Simulation summary

compound	symmetry	case	theory	cell volume per atom [Å³/atom]	measured
Ba<sub>2</sub>HfPbO<sub>6</sub>	#123	-	GGA-PBEsol	14.9	-
MgZnSe<sub>2</sub>	#156	-	PET-OMat-S (machine-learned potential)	25.3	-
SnSi<sub>3</sub>O<sub>8</sub>	#5	-	PBE+D3	14.8	-
In2Ga5P7	R3m	-	GGA-PBE	22.8	-
Mg5ZnO6	P31m	-	PET-OMAD-S (machine-learned potential)	11.9	-
In<sub>3</sub>GaTeSe<sub>3</sub>	#156	-	PBE+D3(BJ)	29.4	-
CsLaNb2O7	P4/mmm	+0.75% uniaxial strain along [001]	GGA-PBEsol	15.5	unstrained CsLaNb2O7 (P4/mmm): volume 15.49 Å³/atom (296 K, diffraction)
ScGaO<sub>3</sub>	#8	-	GGA-PBE	11.7	-
cubic perovskite LaCoO<sub>3</sub>	-	2.5 GPa	MACE-MPA-0 (machine-learned potential)	11.5	LaCoO3 (Pm-3m) at ambient pressure: volume 11.15 Å³/atom (diffraction)
ZnP<sub>3</sub>	#166	-	r²SCAN	17.2	-
Si3C	R3m	-	GFN1-xTB (tight binding)	16.3	-
GeSc<sub>2</sub>SeTe<sub>3</sub>	#44	3 GPa	GGA-PBEsol	25.3	-